DFT results

tetragonal Sc$_{4}$PdIn$_{3}$ (space group P4/mmm) / r2SCAN / volume: 21.3 Å³/atom
Ta12OsRu3 (space group I4/mmm) / r2SCAN / volume: 16.9 Å³/atom
cubic Mn$_{3}$Ir (space group Pm$\bar{3}$m) / MACE-MPA-0 (machine-learned potential) / volume: 12.3 Å³/atom
rhombohedral SrIrZn$_{2}$ (space group R$\bar{3}$m) / PBEsol / volume: 20.9 Å³/atom
cubic IrPt$_{3}$ (space group Pm$\bar{3}$m) / r2SCAN+D3(BJ) / volume: 14.8 Å³/atom
monoclinic KSnH (space group P2$_{1}$/m) / PBEsol / volume: 26.6 Å³/atom
tetragonal Nb$_{5}$Al$_{3}$ (space group I4/mcm) / PBEsol / volume: 16.9 Å³/atom
PbCO2Cl (space group C2/m) / HSE06 / volume: 17.3 Å³/atom
tetragonal Ba$_{2}$MgCd (space group P4/mmm) / r2SCAN / volume: 39.8 Å³/atom
rutile-type ZrO$_{2}$ (space group P4$_{2}$/mnm) / PBEsol / volume: 12.7 Å³/atom; vs experiment: ZrO2 (P21/c): volume 11.72 Å³/atom (diffraction)
hexagonal Pt$_{3}$In (space group P6$_{3}$/mmc) / r2SCAN+rVV10 / volume: 16.1 Å³/atom; vs experiment: Pt3In (Pm-3m): volume 15.86 Å³/atom (diffraction)
orthorhombic Nb$_{2}$WTiO$_{8}$ (space group Cmmm) / PBEsol / volume: 11.2 Å³/atom
monoclinic La$_{2}$RuRh$_{3}$Si$_{2}$P$_{2}$ (space group C2) / PBEsol / volume: 16.7 Å³/atom
Ce2Pt2In (space group P4/mbm) / PET-OMat-S (machine-learned potential) / volume: 23.2 Å³/atom
tetragonal TiNbCu (space group P4/nmm) / HSE06 / volume: 15.5 Å³/atom
monoclinic BaSrY$_{2}$F$_{10}$ (space group C2/m) / HSE06 / volume: 20.6 Å³/atom
Ti3MoS4Se2Te2 (space group Cm) / rVV10 / volume: 22.4 Å³/atom
Ag5Al2 (space group R-3m) / r2SCAN / volume: 16.8 Å³/atom
trigonal BaSr (space group P$\bar{3}$m1) / PET-OMAD-S (machine-learned potential) / volume: 55.0 Å³/atom
tetragonal Ti$_{4}$Cu$_{3}$PtAl$_{8}$ (space group I4/mmm) / r2SCAN / volume: 14.7 Å³/atom
orthorhombic Cs$_{4}$Ca$_{2}$Cl$_{4}$I$_{3}$Br (space group Amm2) / HSE06 / volume: 41.2 Å³/atom
orthorhombic Ga$_{2}$Mg$_{3}$Bi$_{3}$ (space group Fmmm) / PBEsol / volume: 24.4 Å³/atom
trigonal Ba$_{2}$Sr$_{3}$Ta$_{4}$O$_{15}$ (space group P3m1) / r2SCAN / volume: 13.8 Å³/atom
tetragonal Sc$_{2}$In$_{3}$ (space group P4/m) / SevenNet-0 (machine-learned potential) / volume: 23.0 Å³/atom